Simulation summary

When K2MnBr4 in I4/mmm, No. 139 is calculated with PBEsol (remark: not the ground state), the formation energy is -1.41 eV per atom.
When Mn3CuPtNi7 in Pmmm, No. 47 is calculated with HSE06 (remark: doubtful), the formation energy is -0.30 eV per atom.
When Gd2CN2O2 in P-3m1, No. 164 (under biaxial strain of -0.8% in the (0001) plane) is calculated with r2SCAN, the net magnetic moment is 2.00 μB per atom.
When MoAg2 in Immm, No. 71 is calculated with r2SCAN, the volume is 16.6 Å³ per atom.
We ran TPSS on Hf3Zr2MnGaSb2 in Amm2, No. 38 (ferromagnetic configuration) and found that its calculated band gap is 0.00 eV.
When RuNi4 in Immm, No. 71 is calculated with PBEsol, the formation energy is 0.07 eV per atom.
When La3Li2Ga2 in C2/m, No. 12 is calculated with r2SCAN, the mean distance from the Li site to its 3 nearest neighbours is 2.880 Å.
When YbNi2O4 in C2/m, No. 12 is calculated with r2SCAN, the volume is 11.1 Å³ per atom.
We ran PBEsol on WCr2PtC in P4/mmm, No. 123 and found that its density of states within about 0.4 eV of the Fermi level is 0.921 states/eV per atom, its shear modulus (Hill average) is 162.1 GPa, its Young's modulus (Hill average) is 406.8 GPa, its highest zone-centre vibration of the computed cell is 845.0 cm⁻¹, its largest spin moment on one atom is 0.676 μB and its Poisson's ratio (Hill average) is 0.254.
We ran PET-OMAD-S (machine-learned potential) on Au2CuIn in I4/mmm, No. 139 and found that its elastic Debye temperature is 116.3 K.
We ran HSE06 on Sr3Sn2GeF18 in R32 and found that its onset of strong absorption (10 per μm) is 8.780 eV, its reflectance at 589 nm is 2.539 %, its refractive index at 589 nm is 1.379, its extinction coefficient at 589 nm is 0.000, its refractive index at 193 nm is 1.452 and its extinction coefficient at 193 nm is 0.000.
We ran PET-OMAD-S (machine-learned potential) on Zn3N2 in P63/mmc, No. 194 and found that its elastic constant C44 is 54.94 GPa, its Poisson's ratio (Hill average) is 0.322, its longitudinal speed of sound in a polycrystal is 5.924 km/s, its transverse speed of sound in a polycrystal is 3.036 km/s and its elastic Debye temperature is 448.0 K.
We ran PBEsol on Cd4SnSiO8 in P2/m (at 3 GPa) and found that its mean electron effective mass is 0.17 electron masses.
Experimentally, unstrained V5Ge3 (P63/mcm) has a volume of 14.23 Å³/atom (diffraction). We ran PBEsol on V5Ge3 in P63/mcm (+3% biaxial strain in the (0001) plane) and found that its volume is 14.2 Å³ per atom.
When Ta4AlGa in Cmmm, No. 65 is calculated with r2SCAN, the density is 13.23 g/cm³, the mean distance to the nearest neighbour is 2.822 Å, the lattice constant a is 4.839 Å, the lattice constant b is 8.804 Å, the lattice constant c is 4.836 Å and the mean distance from the Ta site to its 9 nearest neighbours is 2.840 Å.
We ran r2SCAN+D3(BJ) on Lu2GeBr2 in P-3m1, No. 164 (remark: doubtful: the gap is so narrow that the bands may be inverted) and found that its hole mass (harmonic mean over directions) is 0.486 m_e.